Computed values

According to DFT (r2SCAN), ordered ZnGa0.5Al0.5 [C2/m, no. 12] (16 GPa) has a largest Al–ligand distance in the first coordination shell of 2.684 Å and a volumetric change of -12.94 %.
At the DFT (r2SCAN) level, chalcopyrite CuBS2 shows an a-axis length of 4.987 Å, a unit cell dimension c of 9.043 Å, a crystal density of 4.089 g/cm^3, a mean distance to the closest neighbouring atom of 2.027 Å, a shortest center-to-vertex distance in the Cu coordination polyhedron of 2.262 Å and a largest Cu–ligand distance in the first coordination shell of 2.262 Å. As measured, CuBS2 (I-42d) has a = 5.044, c = 8.947 Å (powder X-ray diffraction).